First-principles data

Task: estimate the PBE result for hafnium titanium niobium nitride (HfTi2NbN4) in Pmm2, no. 25 (under an applied pressure of 6 GPa).
Answer: unit-cell edge length a 3.058 Å, lattice parameter b 4.360 Å, unit cell dimension c 6.153 Å, mass density 8.564 g/cm^3, average nearest-neighbor distance 2.134 Å and shortest Nb–X distance (X in the first shell) 2.173 Å

Task: estimate the PBE result for lutetium cobalt carbide (LuCoC2) in Amm2, no. 38.
Answer: unit-cell edge length a 3.458 Å, lattice parameter b 4.479 Å, unit cell dimension c 5.943 Å, mass density 9.306 g/cm^3 and average nearest-neighbor distance 1.816 Å
Measurements on it find a = 3.423, b = 4.489, c = 5.992 Å (orthorhombic CeNiC2-type, 298 K, Amm2 setting, single crystal XRD, on the paper's own axes).